First-principles data

We ran r²SCAN on delta-AuSn (space group P63/mmc) and found that its volume is 23.0 Å³/atom. Measurements on it find a volume of 22.35 Å³/atom (diffraction).
We ran LAK on In2B2N3As (space group Pmm2) (remark: doubtful: it includes the strain energy of another functional's geometry) and found that its energy of formation is 0.06 eV/atom.
We ran GGA-PBEsol on CdZnSe2 (cadmium zinc selenide) (space group R3m) ((0001) in-plane biaxial strain of -1%) and found that its calculated band gap is 0.58 eV. When unstrained CdZnSe2 (alloy, F-43m) is measured, the band gap is 2.1 eV (experimental value quoted from Adachi's 2009 compilation).
When HgIn2Te3Se (space group Cm) is calculated with PET-OMAD-S (machine-learned potential), the transverse speed of sound in a polycrystal is 1.538 km/s and the elastic Debye temperature is 158.5 K.
When CaZrTi2O7 (space group C2) is calculated with rigid-ion Morse (force field) (remark: doubtful: it relaxed to a cell whose proportions differ from the given one's by over 8%; without LO-TO splitting), the top optical phonon is 898 cm-1.
When Zr2PdSb3 (zirconium palladium antimonide) (space group P-4m2) is calculated with AM05, the volume is 21.7 Å³/atom.
We ran SevenNet-0 (machine-learned potential) on TiWIrAl3 (space group Amm2) and found that its energy of formation is -0.62 eV/atom.
We ran PET-OMAD-S+D3(BJ) (machine-learned potential) on wurtzite boron monoarsenide (space group P6_3mc) (P = 4 GPa) and found that its volume is 13.0 Å³/atom. Measurements on BAs (F-43m) at ambient pressure find a volume of 13.63 Å³/atom (diffraction).
When GeSi5C2 (space group Amm2) (P = 1.5 GPa) is calculated with GGA-PBEsol, the lowest optical phonon at the zone centre (negative if imaginary) is 68.21 cm⁻¹.
When Li3NbO4 (trilithium niobate) (space group I4/mmm) ((110) in-plane biaxial strain of +0.75%) is calculated with GGA-PBEsol, the energy relative to the unstrained cell is 0.713 meV/atom and the mean in-plane stress, positive in tension is 1.702 GPa.
We ran PET-MAD-S 1.6+D3(BJ) (machine-learned potential) on SrMg2F6 (strontium magnesium fluoride) (space group P-31m) (remark: without LO-TO splitting) and found that its top optical phonon is 486 cm-1.
We ran r2SCAN+D3(BJ) on GaAlTeSSe (space group P1) and found that its hole mass (harmonic mean over directions) is 0.804 m_e.